DFT results

Q: What does SG4 give for the H(i)× defect in Ba2Au4GaGe3 (No. 115) (vs. pure elements, 30 atoms/cell) (remark: doubtful: it includes the strain energy of another functional's geometry)?
A: The defect formation enthalpy ΔH_f is 0.1 eV.

Q: What does DFT-PBEsol give for the H(i)× defect in MnFeAl12 (No. 38) (28-atom supercell)?
A: The D(E) averaged from about 0.4 eV below to about 0.4 eV above E_F is 0.314 states/eV per atom.

Q: What does PET-OMat-S (machine-learned potential) give for Pt5B2 (No. 15) (remark: without LO-TO splitting)?
A: The highest phonon wavenumber at q = 0 (without LO–TO splitting) is 608 cm⁻¹.

Task: estimate the DFT (r2SCAN) result for a (100)-oriented surface of BaMg2O3 (No. 71) (5.3 Å slab).
Answer: valence band maximum below the vacuum level 4.2 eV

Task: estimate the HISS result for Mg2ScAs2 (No. 164).
Answer: D(E) averaged from about 0.4 eV below to about 0.4 eV above E_F 0.349 states/eV per atom

Q: What does DFT (r2SCAN) give for Ag substituting for Al in Fe3Al (Fm-3m) (12.5% Ag)?
A: The D(E) averaged from about 0.4 eV below to about 0.4 eV above E_F is 0.704 states/eV per atom, the spin polarization P close to the Fermi level is -56.85 %, the total spin magnetic moment of the cell is 61.5 μB and the maximum local spin moment is 2.768 μB.

Q: What does hybrid DFT (HSE06) give for YCu4Ga6 (P-6m2)?
A: The D(E) averaged from about 0.4 eV below to about 0.4 eV above E_F is 0.267 states/eV per atom.

Task: estimate the hybrid DFT (HSE06) result for the H(O) defect (5-fold site) in YAlO3 (No. 62) (x_H = 8.33%).
Answer: length of lattice vector a 5.262 Å, b 7.374 Å, lattice parameter c 5.262 Å, mean dopant-site bond length (CN = 2) 2.010 Å and ΔV_atom/V_atom 0.707 %

Q: What does PET-OMat-S (machine-learned potential) give for Mg4Hf3ZrRh4Ga4 (No. 215)?
A: The aggregate shear-wave velocity V_S is 2.204 km s⁻¹ and the Debye temperature from elastic wave velocities is 285.9 K.

Task: estimate the WC result for a (100)-oriented surface of Cd5STe4 (No. 44) (6.7 Å slab) (remark: doubtful: it includes the strain energy of another functional's geometry).
Answer: γ_surf 0.4 J m⁻²

Task: estimate the hybrid DFT (HSE06) result for Zr2InAl (No. 123) (remark: doubtful: the average over energy may be far from the value at the Fermi level itself, and can even change the other way).
Answer: D(E) averaged from about 0.4 eV below to about 0.4 eV above E_F 0.519 states/eV per atom

Q: What does MGGAC give for the Bi(Sb) defect (13-fold site) in Ti2Fe3Sb2 (No. 160) (1 out of 8)?
A: The calculated largest energy gap near the Fermi level is 1.088 eV and the calculated HOMO-LUMO gap is 1.088 eV.

Task: estimate the hybrid DFT (HSE06) result for the (100) surface of MgAgZn2 (I-4m2) (8.2 Å film) (remark: doubtful: it includes the strain energy of another functional's geometry).
Answer: γ_surf 0.9 J m⁻²

In experiments on undoped MgGeO3 (Pbca), the optical gap is 5.68 eV (polycrystal, 295 K, diffuse reflectance).
Task: estimate the DFT-PBEsol result for the In(Mg) defect in MgGeO3 ilmenite (1 out of 8).
Answer: calculated largest energy gap near the Fermi level 3.221 eV and calculated HOMO-LUMO gap 0.000 eV

Task: estimate the r2SCAN+D3(BJ) result for a nanosheet of WSSe (No. 51) (1L nanosheet).
Answer: valence band maximum below the vacuum level 5.6 eV

Task: estimate the DFT-PBEsol result for the Ca(Pt)× defect in Ca3Pt2Ga9 (No. 12) (vs. pure elements, 28 atoms/cell).
Answer: defect formation enthalpy ΔH_f 1.8 eV

Q: What does hybrid DFT (HSE06) give for Li substituting for As in Cu3AsS4 (P-43m) (1 in 8)?
A: The D(E) averaged from about 0.4 eV below to about 0.4 eV above E_F is 0.318 states/eV per atom.

Task: estimate the MS1 result for a (010)-oriented surface of Pb4Cd2S3Se3 (No. 12) (12.4 Å slab).
Answer: calculated energy band gap 1.3 eV

Q: What does DFT-PBEsol give for the Ga(Au) defect (site 2 of 3) in Sr2Au4InSn3 (No. 21) (1 out of 12)?
A: The substitutional energy is 0.2 eV.

Task: estimate the PET-OMAD-S (machine-learned potential) result for a (101)-oriented surface of YScAs (No. 129) (10.8 Å slab).
Answer: γ_surf 1.3 J m⁻²

Task: estimate the r2SCAN+rVV10+SOC result for the Au(Ag) defect in Ag2SiTe3 (No. 8) (1 out of 12) (remark: doubtful: it includes the strain energy of another functional's geometry).
Answer: substitutional energy 0.4 eV

Task: estimate the DFT (r2SCAN) result for a neutral Al-on-La antisite in LaTiAlGe2 (I-4m2) (25-atom cell, from the pure elements).
Answer: defect formation enthalpy ΔH_f 4.0 eV

Q: What does DFT (r2SCAN) give for a neutral O interstitial in YScAuAg (F-43m) (32-atom cell, from the pure elements) (remark: doubtful: a label or description may not fit the structure that was computed)?
A: The defect formation enthalpy ΔH_f is -4.1 eV.

Task: estimate the MVS result for MgCu6O8 (No. 225).
Answer: D(E) averaged from about 0.4 eV below to about 0.4 eV above E_F 0.448 states/eV per atom